Computed values

rorisite (CaFCl) in P4/nmm (at 5 GPa) was studied in DFT (PBEsol) (remark: without LO-TO splitting), where its highest zone-center phonon frequency equals 366 cm⁻¹.

As measured, unstrained SiC (51-layer polytype, R3m) has a volume of 10.34 Å³/atom (diffraction). 51R-silicon carbide (biaxially strained by +1% in the (0001) plane) was studied in r2SCAN meta-GGA, where its volume equals 11 Å³ per atom.

Within rev-vdW-DF2, Ge4 S1 Se2 Te1 in Pm (biaxially strained by -0.5% in the (001) plane) is found to have a longest distance from Ge to its first shell of neighbours of 2.614 Å and a strain normal to the (001) plane of 0.205 %.

YInN2 in P4/mmm (-2% biaxial strain in the (001) plane) was studied in DFT (PBE), where its density of states at the Fermi level equals 0.019 states/eV per atom, its energy relative to the unstrained cell equals 11.52 meV/atom and its mean in-plane stress, positive in tension equals -6.732 GPa.

Within DFT-LDA, Co1 Zn1 in Pm-3m is found to have a bulk modulus of 217 GPa.

Within DFT (PBE), Pd2 Sm1 Zn2 in I4/mmm is found to have a volume of 19 Å³ per atom.

Li2 Nb1 O6 Os1 in R-3 was studied in DFT (PBEsol), where its density of states within about 0.2 eV of the Fermi level equals 0.470 states/eV per atom and its spin polarisation near the Fermi level equals 43.99 %.

Nb1 Si4 Ti3 in Pmmm was studied in optB88-vdW, where its density of states within about 0.2 eV of the Fermi level equals 0.583 states/eV per atom.

Within DFT (PBEsol), C6 Nb1 Si5 in P3m1 ((0001) biaxial strain, ε_∥ = +1.6%, ε_⊥ = 0) is found to have a mean distance to the nearest neighbour of 1.924 Å, a shortest distance from Si to its first shell of neighbours of 1.901 Å and a longest distance from Si to its first shell of neighbours of 1.930 Å.

Within DFT (PBEsol), Ir1 Mo1 Si1 in F-43m is found to have a lattice constant a of 5.803 Å, a density of 10.75 g/cm³ and a mean distance to the nearest neighbour of 2.513 Å.

Within DFT-LDA, SnGeSe2 in Pmc21 (+2% uniaxial strain along [100], other dimensions held) is found to have a mean electron effective mass of 0.34 electron masses.

CuPt-ordered InGaSb2 (biaxially strained by -1% in the (0001) plane) was studied in DFT (PBEsol) (remark: without LO-TO splitting), where its highest zone-center phonon frequency equals 209 cm⁻¹.